Calculated properties

## mercury sulfide (P63mc, No. 186), input structure: variant 2 in space group P63mc
r2SCAN results
mass per unit volume: 7.376 g/cm^3
⟨d_NN⟩: 2.571 Å
length of lattice vector a: 4.200 Å
c: 20.57 Å
minimum pair distance r_min around Hg sites: 2.570 Å
observed: HgS (trigonal, red, P3121): density 8.1 g/cm³ (293 K)

## K4CdP2 (R-3m)
PBE results
mass per unit volume: 2.127 g/cm^3
⟨d_NN⟩: 2.937 Å
length of lattice vector a: 5.723 Å
average distance from the Cd site to its 2 nearest neighbors: 2.422 Å
observed: a = 5.681 Å (single crystal, single-crystal X-ray diffraction)